MgH(BH4) (I212121)
functional: DFT (r2SCAN)
electronic permittivity by r2SCAN: 2.37

monoclinic NbTeICl₂ (P2/c)
functional: r2SCAN+D4
density: 4.40 g/cm³
energy above competing phases: 44 meV/atom

c-BAs
functional: r2SCAN, on the structure from r2SCAN
electronic permittivity in r2SCAN: 9.32

tetragonal Bi₂NbO₅Cl (P4mm)
functional: hybrid DFT (HSE06)
computed band gap: 2.94 eV

vacancy-ordered double perovskite Rb2PdCl6 (Fm-3m), species: Cl2
functional: r2SCAN+rVV10
energy to give off Cl2: 1.81 eV per molecule
mass that the first step gives off as Cl2: 14.5 %

orthorhombic Lu₇Ir₅Te₈ (Amm2)
functional: DFT (r2SCAN)
volume: 25.7 Å³/atom

Sr2RuP (P4/nmm)
functional: DFT (r2SCAN)
energy of formation: -0.69 eV/atom

4H-ZnS
functional: r2SCANh
volume: 19.6 Å³/atom
measured: volume 19.81 Å³/atom (4-layer polytype, diffraction)

spinel MgTi₂O₄, kelvin: 600
functional: PBEsol+DMFT on the frontier bands at 600 K, paramagnetic
paramagnet's gap by DMFT on the frontier bands: 1.9 eV
paramagnet's lasting local moment along one axis by DMFT on the frontier bands: 1 μB
instantaneous local moment along one axis by DMFT on the frontier bands: 1 μB

Cu2Co9O11 (I-4m2)
functional: r2SCAN+U
energy of formation: -1.10 eV/atom

monoclinic Cs₂AgPS₄ (P2₁/m)
functional: r2SCAN+rVV10
energy of formation: -0.92 eV/atom

triclinic IrSBr₅ (P1̄)
functional: an optimally tuned hybrid (PBE-based)
tuned share of exact exchange at short range: 41.3 %
spread of the Wannier function that it's tuned on: 1.70 Å²